crystal, space group, case, theory, remark, calculated band gap Eg [eV], lab value
Bi2GeO5, Cmc21, +0.75% biaxial strain in the (100) plane, HSE12s, -, 3.88, "Bi2GeO5 (orthorhombic, Cmc21): optical gap = 3.35 eV (powder, nanostructure, from absorption edge near 370 nm, nanosheet microflowers, UV-vis diffuse reflectance)"
IrSnTe4, P-1, -, HSE06 hybrid DFT, -, 0.00, -
KPbSb, #129, -, HSE06 hybrid DFT, -, 0.00, -
In2Al3As2Sb3, #160, in the unit cell of In2Ga3As2Sb3, GGA-PBEsol, -, 0.00, -
Ba2RuAlO6, #225, +4.5% [110]/[001] shear strain, r2SCAN+SOC, not the ground state, 0.58, -
Cu4SnTe4, #121, -, BLYP, -, 0.00, -
Mo3Mn, #65, -, r2SCAN+SOC, -, 0.00, -
Sc2PtAg, #123, in the unit cell of Sc2NiAg, HSE12s, -, 0.00, -
rucklidgeite (PbBi2Te4), #166, -, DD-r2SCANH, -, 0.99, "band gap = 0.23 eV (an indirect gap, at 17 K, by angle-resolved photoemission, on a single crystal)"
RbPbIrH6, #156, -, WC, -, 1.88, -
SrPbHf2O6, #44, -, r2SCANh, -, 4.67, -
Ga3PSb2, #156, in the unit cell of Ga3PAs2, DFT-LDA, -, 0.00, -
InGaZnO4, #160, at 5 GPa, HSE06 hybrid DFT, -, 3.14, InGaZnO4 (R-3m) at ambient pressure: band gap = 3.5 eV (single crystal)
Ni3Pd3In2Sn4, #44, -, HSE06 hybrid DFT, -, 0.00, -
Ba2LaNbO6, C2/m, -1% uniaxial strain along [010], HSE06 hybrid DFT, -, 4.59, -
MgZnO2, #12, -, DFT-LDA, -, 2.23, "Mg0.5Zn0.5O (alloy): band gap = 4.5 eV (film, metastable solid solution)"
KGeSb, #156, -, HSE12, -, 0.68, -
CaNiGeH, #129, -, DFT-LDA, -, 0.00, -
Cu3AgCl4, I-42m, +1.6% biaxial strain in the (001) plane, r2SCAN meta-GGA, -, 0.73, -
ZnTe, -, ε_biax = +1.5% in the (111) plane, HSE06 hybrid DFT, -, 2.03, "unstrained ZnTe (cubic, F-43m): band gap = 2.26 eV (300 K)"
AlIn3P2AsSb, #1, "+2% strain along [010], no Poisson relaxation", HSE06 hybrid DFT, -, 1.06, -
Pb4SeTe3, #123, -, MVS, -, 0.77, -
PtAlO2, #166, -, GGA-PBEsol, -, 0.00, -
zinc-blende ZnS, F-43m, -, DD-r2SCANH, -, 3.93, "band gap = 3.68 eV (cubic, 298 K)"